crystal & symmetry & system & theory & remark & result & experimental value \\
\hline
Ga4NP2Sb & P3m1 & - & MACE-MPA-0 (machine-learned potential) & - & lowest zone-centre optic mode frequency (negative when imaginary) 41.16 cm⁻¹ & - \\
NaS₅Tl & Cm, no. 8 & - & DFT (PBEsol) & - & Voigt–Reuss–Hill shear modulus 9.40 GPa; aggregate Young's modulus Y (VRH) 23.83 GPa; Poisson's ratio (Voigt–Reuss–Hill average) 0.268; longitudinal sound speed in the polycrystalline material 2.759 km s⁻¹; transverse sound velocity vt of the polycrystalline aggregate 1.554 km s⁻¹ & - \\
B3N2P & I-4m2 & +1.5% biaxial strain in the (110) plane & DFT (PBEsol) & without LO-TO splitting & highest optical phonon frequency at Γ 1012 cm⁻¹ & - \\
CO₃Sr & Imm2, no. 44 & - & BEEF-vdW & without LO-TO splitting & highest optical phonon frequency at Γ 1404 cm⁻¹ & CO3Sr (Pnma): highest zone-centre phonon = 1546 cm⁻¹ (298 K, Raman spectroscopy) \\
2H-CuO₂Y & - & +0.5% biaxial strain in the (0001) plane & MACE-MPA-0 (machine-learned potential) & - & elastic strain energy 0.455 meV per atom; half-trace of the in-plane stress tensor (compression negative) 0.920 GPa & - \\
PtRu₃ & Pm3̄m, no. 221 & - & HSE06 hybrid DFT & - & lowest zone-centre optic mode frequency (negative when imaginary) 138.7 cm⁻¹ & - \\
Sb₃Ti₂Zn & P4̄m2, no. 115 & - & DFT (PBEsol) & - & bulk modulus B0 100 GPa & - \\
CuPdZnGa & F-43m & - & DFT (PBEsol) & - & bulk modulus B0 151 GPa & - \\
Ba₃O₇Ti₂ & Fmm2, no. 42 & -1.5% uniaxial strain along [010] & SevenNet-0 (machine-learned potential) & - & elastic strain energy 1.235 meV per atom; stress along the uniaxial loading direction (positive for tension) -1.767 GPa & - \\
KMg₄Sb₃ & P4/mmm, no. 123 & at 2 GPa & r2SCAN meta-GGA & - & volume 28.5 Å³ per atom & - \\
alpha-MgCl2 & R-3m & +3.6% shear strain between [1-100] and [11-20] & rVV10 & without LO-TO splitting & highest optical phonon frequency at Γ 336 cm⁻¹ & - \\
Li2O & P42/mnm & -2.4% biaxial strain in the (110) plane & r²SCAN+D3(BJ)-ATM & - & lowest zone-centre optic mode frequency (negative when imaginary) 116.7 cm⁻¹; relative permittivity εr (electronic contribution, averaged over directions) 2.811; isotropically averaged refractive index n(λ → ∞) 1.677 & unstrained Li2O (Fm-3m): electronic permittivity = 2.68 (infrared reflectivity), refractive index = 1.644 (at 589.3 nm, 293 K) \\
Cd₂S₅SeZn₄ & P1, no. 1 & - & evGW0@PBEsol & - & calculated bandgap energy 2.61 eV & - \\
BeGe₂MgP₄ & I4̄, no. 82 & - & PBEsol+D3 & - & calculated bandgap energy 1.04 eV & - \\
SnGeSTe & Cm & - & SevenNet-0 (machine-learned potential) & doubtful: it relaxed to a cell whose proportions differ from the given one's by over 8% & formation enthalpy -0.25 eV per atom & - \\
BaS₅Sr₄ & I4/mmm, no. 139 & - & PET-MAD-S 1.6 (machine-learned potential) & - & volume 28.8 Å³ per atom & - \\
In₂PSb & R3m, no. 160 & - & DFT (PBEsol) & - & volume 29.8 Å³ per atom & - \\
ZnSeF & C2 & - & HSE06 hybrid DFT & - & calculated bandgap energy 2.81 eV & - \\
rutile-type ZrO2 & P42/mnm & - & HSE06 hybrid DFT & - & lowest zone-centre optic mode frequency (negative when imaginary) 128.8 cm⁻¹ & - \\
LaPtZn & P6̄m2, no. 187 & - & TM & - & volume 21.8 Å³ per atom & - \\
CaSnS2 & P4/mmm & +1.5% biaxial strain in the (001) plane & B3LYP & - & volume 25.7 Å³ per atom & - \\
B₂Co₂MnNi & Fmm2, no. 42 & +1.5% shear strain between [001] and [100] & r2SCAN meta-GGA & - & ⟨dNN⟩ 2.129 Å; d_min(Ni–first shell) 2.152 Å; longest Ni–neighbour distance in the first coordination sphere 2.722 Å & - \\
ScPtBi & F-43m & - & r2SCAN meta-GGA & - & Voigt–Reuss–Hill shear modulus 47.35 GPa; aggregate Young's modulus Y (VRH) 124.1 GPa; C11 165.0 GPa; C12 81.28 GPa; C44 51.42 GPa; Poisson's ratio (Voigt–Reuss–Hill average) 0.310 & - \\
AsC₂SbY₄ & P6̄m2, no. 187 & - & DFT (PBEsol) & - & formation enthalpy -0.75 eV per atom & - \\